tetragonal Ag2SnBr4Cl2 (I4/mmm, #139) / hybrid DFT (HSE06) / computed direct gap Eg,dir: 2.384 eV
GaP (gallium phosphide), freestanding sheet / PET-OMat-S (machine-learned potential) (remark: without LO-TO splitting) / highest phonon wavenumber at q = 0 (without LO–TO splitting): 426 cm-1
trigonal Al3NP2 (P3m1, #156), (0001) biaxial strain, ε = -1.5% / B3LYP / computed electronic band gap: 1.34 eV
CoB (Pnma), -1.2% uniaxial strain along [100] / DFT-PBEsol / lattice constant a: 5.034 angstrom / b-axis length: 3.067 angstrom / c: 3.904 angstrom / density: 7.686 g cm⁻³ / avg. NN distance rNN: 1.954 angstrom / distance from boron to the closest atom in its first coordination shell: 1.853 angstrom [lab value: CoB (Pnma): a = 5.25, b = 3.042, c = 3.956 Å (powder X-ray diffraction, on the paper's own axes); unstrained CoB (Pnma): density 7.25 g/cm³ (291 K)]
cubic Pt7Au (Fm-3m, #225) / PET-OMat-S (machine-learned potential) / formation energy from the elements: 0.02 eV/atom
rhombohedral Al4C3 (R-3m) / DFT (LDA) / CBM effective mass: 0.34 m_0
h-BN (P63/mmc) / vdW-DF-C09 / computed direct gap Eg,dir: 3.116 eV [lab value: BN (hexagonal (h-BN), P63/mmc): smallest direct gap 6.4 eV (film, 300 K, photocurrent spectroscopy)]
Mn3Co6Zn2Sb (P-3m1) / PET-OMat-S (machine-learned potential) (remark: without LO-TO splitting) / highest phonon wavenumber at q = 0 (without LO–TO splitting): 266 cm-1
monoclinic Zn2HgS2Se (Cm, #8) / DFT (LDA) (remark: without LO-TO splitting) / highest phonon wavenumber at q = 0 (without LO–TO splitting): 335 cm-1
monoclinic TiRuO4 (P21/c, #14) / TPSS / DOS within ~0.4 eV of EF: 0.467 states/eV per atom / spin polarization near EF: -54.37 % / maximum site-projected spin moment: 0.996 μ_B
tetragonal Fe5Co4Pt2Ni3 (P4mm, #99), -1.5% [001] uniaxial strain / DFT-PBE / V/N: 12.0 Å³/atom
trigonal K3Mn2VO8 (P-3m1, #164) / PBE+U / V/N: 14.9 Å³/atom
rhombohedral SnZnS2 (R3m, #160), (0001) biaxial strain, ε = -1.2% / rev-vdW-DF2 / V/N: 24.3 Å³/atom
tetragonal NiCu8Sn3 (I-4m2, #119) / DFT (r2SCAN) (remark: doubtful: it includes the strain energy of another functional's geometry) / formation energy from the elements: 0.05 eV/atom
C15 LuNi2, +0.8% [001] uniaxial strain / DFT (r2SCAN) / computed electronic band gap: 0.00 eV
orthorhombic Tl2ClI (Amm2, #38), (001) biaxial strain, ε = -0.8% / HSE06@PBE / computed electronic band gap: 2.01 eV